According to MACE-MPA-0 (machine-learned potential), MgTiS3 [P1] has a K_0 of 37 GPa. According to r²SCAN, B11 ZrAg [P4/nmm] has a K_0 of 115 GPa. At the MACE-MPA-0 (machine-learned potential) level, CuCo [R-3m] shows a K_0 of 175 GPa. At the PET-MAD-S 1.6 (machine-learned potential) level, Al2SnWO8 [Cm] shows a K_0 of 173 GPa. At the PET-MAD-S 1.6 (machine-learned potential) level, TiTaSi2 [Pmm2] shows a K_0 of 146 GPa. At the PET-OMat-S (machine-learned potential) level, TaN [P6_3/mmc] shows a K_0 of 328 GPa. As measured, TaN (P-6m2) has a bulk modulus of 351 GPa (powder, in situ high-pressure X-ray diffraction). At the PBEsol level, BeZn2S2Se [Imm2] shows a K_0 of 79 GPa. At the PET-MAD-S 1.6 (machine-learned potential) level, In2Ga4PAs5 [Pm] shows a K_0 of 61 GPa. According to PBEsol, purple plague (AuAl2) [Fm-3m] has a K_0 of 115 GPa. At the rev-vdW-DF2 level, PbSnBr6 [P312] shows a K_0 of 9 GPa. According to Stillinger-Weber (force field), Cd6SeTe5 [Cm] has a K_0 of 44 GPa. At the PET-MAD-S 1.6+D3(BJ) (machine-learned potential) level, B1 MgTe (starting from the halite prototype) shows a K_0 of 47 GPa. According to PBE+D3(BJ), ZrSeS [P-3m1] has a K_0 of 37 GPa. According to SevenNet-0 (machine-learned potential), CsRbZrCl6 [F-43m] has a K_0 of 9 GPa. According to PET-MAD-S 1.6 (machine-learned potential), PbGeSi4N8 [Pm] has a K_0 of 168 GPa. According to MACE-MPA-0 (machine-learned potential), W5Co3Pt2 [P4/mmm] has a K_0 of 312 GPa.